Computed values

1. Ca3Pt4Zn (I4/mmm): r2SCAN+D3(BJ)-ATM density of states N(E) averaged over approximately EF ± 0.2 eV 0.297 states/eV per atom
2. ZnSiO3 (R32): DFT-PBEsol average electron effective mass 0.32 m₀
3. PdTiBa2O6 (Fm-3m), at the lattice parameters of Ba2ZrPdO6: TPSSh computed band gap 1.31 eV
4. SrHfV2O8 (C2/m), -0.75% uniaxial strain along [001]: DFT-r2SCAN (remark: without LO-TO splitting) highest optical phonon frequency at Γ 974 cm^-1
5. Ga3Al3P5As (P3m1): PET-MAD-S 1.6 (machine-learned potential) elastic constant C44 38.78 GPa, polycrystalline Poisson's ratio ν (Hill average) 0.248, hardness (Vickers, empirical estimate) 7.148 GPa, longitudinal sound velocity vl (polycrystalline) 6.392 km s⁻¹, transverse elastic wave velocity in the polycrystal 3.701 km s⁻¹, Debye temperature ΘD from the average sound velocity 444.6 K
6. GaB2N2P (I-4m2), -0.5% biaxial strain parallel to (110): DFT-HSE06 computed smallest direct gap 1.939 eV
7. Ga7P3As3Sb (R3m): HISS+SOC computed smallest direct gap 0.651 eV
8. Ga4Sb3As (P3m1): DFT-PBEsol (remark: metallic, and in good metals electrons carry most of the heat; the lattice part leaves out scattering by electrons, so may be too high) lowest zone-center optical phonon frequency (negative if imaginary) 36.16 cm^-1, isotropic average of the lattice thermal conductivity tensor at 300 K 16.25 W/mK, lattice thermal conductivity κ⊥ (normal to c) at 300 K 17.43 W/mK, phonon thermal conductivity along the c-axis at 300 K 13.90 W/mK, orientation-averaged phonon thermal conductivity at 300 K for isotopically pure material 16.55 W/mK; vs experiment: GaAs0.25Sb0.75 (alloy, F-43m): thermal conductivity 0.058 W/(cm K) (ceramic, 300 K, total, hot pressed)
9. Ni4TiSc (F-43m): LDA+SOC computed band gap 0.00 eV
10. Al2Ru (P4/mmm): DFT-HSE06 computed band gap 0.00 eV; vs experiment: Al2Ru (Fddd): band gap 0.3 eV (polycrystal, 95% dense, Arrhenius fit of resistivity above 500 K)
11. CrTaC (P3m1): OFR2 density of states N(E) averaged over approximately EF ± 0.2 eV 0.448 states/eV per atom, average vF 3.804 10⁵ m/s
12. In2K (Imma): DFT-PBEsol density of states N(E) averaged over approximately EF ± 0.2 eV 0.591 states/eV per atom, Hill shear modulus 11.46 GPa, Young's modulus E in the Hill approximation 29.73 GPa, polycrystalline Poisson's ratio ν (Hill average) 0.297, longitudinal sound velocity vl (polycrystalline) 2.876 km s⁻¹, transverse elastic wave velocity in the polycrystal 1.545 km s⁻¹